When a neutral Ga-on-In antisite in InGaS2 (P-6m2) (32-atom cell) is calculated with HSE06@PBE, the calculated highest occupied to lowest unoccupied eigenvalue gap is 1.827 eV.
We ran r2SCAN+rVV10 on the (010) surface plane of WVSi4 (Cmmm, No. 65) (7.8 Å film) and found that its E_vac − E_F is 4.5 eV.
When undoped MgO (Fm-3m) is measured, the band gap is 7.83 eV. We ran HSE06@PBE on neutral V_{O} in rock-salt MgO (32-atom cell) and found that its calculated widest gap in the density of states around E_F is 4.109 eV and its calculated highest occupied to lowest unoccupied eigenvalue gap is 4.109 eV.
When neutral V_{O} (4-fold site) in antiferrodistortive TiSrO3 (40-atom cell, from the pure elements) is calculated with GGA-PBE, the defect formation energy is 5.1 eV.
Experimentally, C (graphene, P63/mmc) has a work function of 4.31 eV (monolayer, film, 300 K, scanning Kelvin probe microscopy with gold-calibrated tip). When a sheet of graphite (C) (P63/mmc) (1 layer) is calculated with rev-vdW-DF2 (remark: doubtful), the E_vac − E_F is 4.4 eV.
We ran GGA-PBEsol on neutral P_{As} in In3P2As (P3m1, No. 156) (24-atom cell, from the pure elements) and found that its defect formation energy is 0.0 eV.
When neutral H_{i} in C15 V2Ta (24-atom cell, V-rich) is calculated with MACE-MPA-0 (machine-learned potential), the defect formation energy is -0.5 eV.
We ran LDA on neutral V_{Al} in a sheet of AlCl3 (32-atom cell) and found that its electron affinity χ is 7.0 eV.
When the (11-20) surface plane of Na5Cl4Br (R-3m, No. 166) (8.0 Å film) is calculated with GGA-PBEsol, the calculated E_g^dir is 4.062 eV.
Measurements on AlN (P63mc) find an electron affinity of 1.9 eV. When the (110) surface plane of AlN (F-43m, No. 216) (7.7 Å film) is calculated with PBE+D3, the electron affinity χ is 3.2 eV.
We ran r²SCAN on W3VTi2N6 (Imm2, No. 44) and found that its density is 11.16 g/cm^3, its average nearest-neighbour interatomic distance is 2.127 Å, its lattice constant a is 5.541 Å, its lattice constant b is 8.523 Å, its lattice parameter c is 4.928 Å and its V–neighbour distance averaged over the 6 closest atoms is 2.138 Å.
When Zr_{Ti} (next to 4 Mo, 6 Si and 2 Ti) in MoWTi2Si4 (Pmm2, No. 25) (1 in 8) is calculated with GGA-PBEsol, the substitution energy E_sub is 0.5 eV.
When neutral V_{S} (next to 1 Hg and 3 Mg) in HgMgS2 (R3m, No. 160) (28-atom cell) is calculated with GGA-PBEsol, the average outward movement of the atoms coordinating the defect site is -0.202 Å and the largest atomic shift in the host crystal is 1.236 Å.
When the (100) surface plane of SnMg2SiN4 (I-4, No. 82) (9.5 Å film) is calculated with WC (remark: doubtful: it includes the strain energy of another functional's geometry), the surface energy γ is 2.9 J m-2.
We ran GGA-PBE on Ga_{Sc} in cubic ScN (1 in 16) and found that its substitution energy E_sub is 4.3 eV.
When CuCaP (P6_3/mmc, No. 194) is calculated with r2SCAN+D3(BJ) (remark: doubtful: the average over energy may be far from the value at the Fermi level itself, and can even change the other way), the electronic DOS in a window of about ±0.4 eV centered on the Fermi energy is 0.163 states/eV per atom.
As measured, GaP (zinc-blende, F-43m) has a surface energy of 1.9 J/m² ((110) face). When the (10-10) surface plane of wurtzite GaP (P6_3mc, No. 186) (10.0 Å film) is calculated with GGA-PBE (remark: doubtful: it includes the strain energy of another functional's geometry), the surface energy γ is 0.6 J m-2.
We ran GGA-PBE on Cu_{Zn} in ilmenite-type SnZnO3 (25% Cu) and found that its cell spin magnetic moment is 1.001 μB and its highest spin magnetic moment among all atomic sites is 0.621 μB.
When CsNaK2Cl4 (Amm2) is calculated with r²SCAN, the cell volume per atom is 33 A^3/atom.
When Cs8N2BrCl (F-43m, No. 216) is calculated with r²SCAN, the cell volume per atom is 67 A^3/atom.
When the (010) surface plane of GeSi2C2Sn (Cm, No. 8) (6.9 Å film) is calculated with GGA-PBEsol, the ionization potential is 4.8 eV.
We ran PBE+D3(BJ) on the (001) surface of SnSiO4 (P-421m) (11.9 Å film) and found that its ionization potential is 5.3 eV.
Measurements on bulk CsI (CsCl type, Pm-3m) find a band gap of 6.1 eV. We ran LDA on the (001) surface of CsI (Fm-3m) (7.8 Å film) and found that its calculated E_g^dir is 3.926 eV.
We ran HSEsol on Al6As4BiSb (C222, No. 21) and found that its calculated band-gap energy is 1.5 eV.